First-principles data

1. monoclinic TiSn₃S₄Se₄ (#12), +3% biaxial strain parallel to (010), zero out-of-plane strain: SevenNet-l3i5 (machine-learned potential) strain-induced change in total energy 9.466 meV/atom, average in-plane stress (tensile positive) 1.857 GPa
2. rhombohedral Sn₃PtS₇Se (#160), ε_[0001] = -0.5%, uniaxial: PBE orientationally averaged effective hole mass (harmonic average) 0.844 mₑ
3. orthorhombic molybdenum cobalt boride MoCoB (#62), biaxial ε_∥ = +1%, (010) plane: PBE a-axis length 5.797 angstrom, b-axis length 3.209 angstrom, cell length c 6.673 angstrom, density 8.867 g/cc, mean nearest-neighbour distance 2.177 angstrom, smallest first-neighbour distance of boron 2.073 angstrom; vs experimental value: MoCoB (Pnma): a = 5.767, b = 3.251, c = 6.649 Å (diffraction, on the paper's own axes)
4. zinc-blende GaBi: PBEsol heat of formation 0.05 eV atom⁻¹
5. monoclinic platinum palladium nickel germanide PtPdNi₂Ge₄ (#6): r2SCAN heat of formation -0.34 eV atom⁻¹
6. tetragonal potassium lanthanum titanium oxide KLaTi₂O₆ (#123): revTPSS (remark: doubtful: it includes the strain energy of another functional's geometry) heat of formation -3.09 eV atom⁻¹
7. LiCuZr4Sb6 (I-42m): vdW-DF-cx density of states N(E) averaged over approximately E_F ± 0.4 eV 0.552 states/eV per atom
8. tetragonal barium zirconium titanium oxide Ba₂ZrTiO₆ (#99), ε_[100] = +1%, uniaxial: GLLB-SC calculated E_g^dir 4.896 eV
9. AlB2P2Sb (P3m1), at 2.5 GPa: PBE a-axis length 3.587 angstrom, cell length c 8.950 angstrom, density 3.867 g/cc, mean nearest-neighbour distance 2.119 angstrom, smallest first-neighbour distance of phosphorus 1.955 angstrom, maximum first-shell P–neighbour separation r_max 2.369 angstrom
10. monoclinic lithium tantalum niobium oxide Li₂TaNbO₆ (#5), +1% biaxial strain parallel to (100), zero out-of-plane strain: PBEsol calculated bandgap energy 3.80 eV
11. GaAlP2 (P3m1), -1.6% uniaxial strain along [0001]: BLYP conduction-band effective mass 0.13 mₑ
12. Pb2BiTaO6 (R-3), +2% uniaxial strain along [11-20], other dimensions held: HSE06@PBE calculated E_g^dir 3.000 eV
13. wurtzite InP (P63mc): PBEsol θ_D from elastic constants 291.9 K; vs experimental value: InP (F-43m): Debye temperature = 321 K
14. tetragonal FeCoNi intermetallic (#107): PBE net spin moment 1.64 μ_B/atom; vs experimental value: Fe0.3333Co0.3333Ni0.3333 (alloy, Fm-3m): saturation moment per atom = 1.7 μB (5 K, SQUID magnetometry)
15. Ge5Si9 (R3m): PBEsol orientationally averaged effective hole mass (harmonic average) 0.165 mₑ
16. La2FeHfS6 (Fm-3m): LDA heat of formation -1.61 eV atom⁻¹
17. Co2NiAl4 (Cm): PBEsol net spin moment 0.09 μ_B/atom
18. Al4B4N4As3P (P-6m2), +3% biaxial strain in the (0001) plane: PBE+D3(BJ) minimum optical phonon frequency ω_min at the Γ point (imaginary modes negative) 45.31 cm⁻¹
19. monoclinic cobalt platinum nickel silicide Co₂Pt₅NiSi₈ (#8): PBEsol mean atomic volume 13.6 Å³ per atom
20. hexagonal potassium bromide KBr (#194): r2SCAN0 calculated bandgap energy 6.37 eV; vs experimental value: KBr (phase not stated): band gap = 7.4 eV (from Wannier series limit, n=1 and 2 lines, optical exciton series)
21. tetragonal TiGeSi₄N₈ (#82): PET-OMat-S (machine-learned potential) elastic stiffness c44 152.3 GPa, VRH Poisson's ratio 0.279, longitudinal sound velocity v_l (polycrystalline) 9.781 km/s, aggregate shear-wave velocity V_S 5.412 km/s, θ_D from elastic constants 817.8 K
22. BiSbTe3, sheet, +1.5% uniaxial strain in its plane, at right angles to a shortest lattice vector: PBE+D4 strain-induced change in total energy 1.181 meV/atom, in-plane uniaxial stress (+ tensile, − compressive) 0.813 N/m
23. rhombohedral Mg₂SnGeO₆ (#146): PBEsol heat of formation -2.18 eV atom⁻¹
24. trigonal indium gallium sulfide InGaS₂ (#164), +1.5% biaxial strain parallel to (0001), zero out-of-plane strain: PBE+D3(BJ) (remark: doubtful) average high-frequency dielectric constant 6.814, zero-frequency electronic refractive index (directional average) 2.610
25. Mn3Ni9Ga4 (P4/mmm), +1.6% biaxial strain in the (001) plane, other dimensions held: PET-OMat-S (machine-learned potential) strain-induced change in total energy 5.859 meV/atom, average in-plane stress (tensile positive) 4.734 GPa
26. H2Zn2SiO5 (Imm2): PBEsol conduction-band effective mass 0.40 mₑ
27. berndtite (SnS₂) (#164), biaxial ε_∥ = +2%, (0001) plane: PBE+D3(BJ) (remark: without LO-TO splitting) ω_max(Γ) 319 cm⁻¹; vs experimental value: unstrained SnS2 (P-3m1): highest zone-centre phonon = 339 cm⁻¹ (single crystal, room-temperature far-infrared reflectivity)
28. orthorhombic hafnium titanium silicide HfTi₃Si₄ (#47), at a pressure of 5 GPa: r2SCAN maximum first-shell Hf–neighbour separation r_max 2.886 angstrom, ΔV/V -3.570 %
29. tetragonal Ba₃Ca₂Bi₃ intermetallic (#115): PBE mean atomic volume 41.9 Å³ per atom
30. cubic double perovskite Sr₂GaSbO₆, biaxial ε_∥ = +2%, (110) plane: PBEsol density 6.109 g/cc, mean nearest-neighbour distance 2.134 angstrom, smallest first-neighbour distance of oxygen 1.970 angstrom, maximum first-shell O–neighbour separation r_max 2.021 angstrom, (110) out-of-plane strain -1.236 %; vs experimental value: unstrained Sr2GaSbO6 (tetragonal, I4/m): density = 6.22 g/cm³
31. B4N3Sb (Cm): PBE density of states N(E) averaged over approximately E_F ± 0.2 eV 0.202 states/eV per atom
32. Na2ZrWS4 (P-6m2): PBE mean atomic volume 19.0 Å³ per atom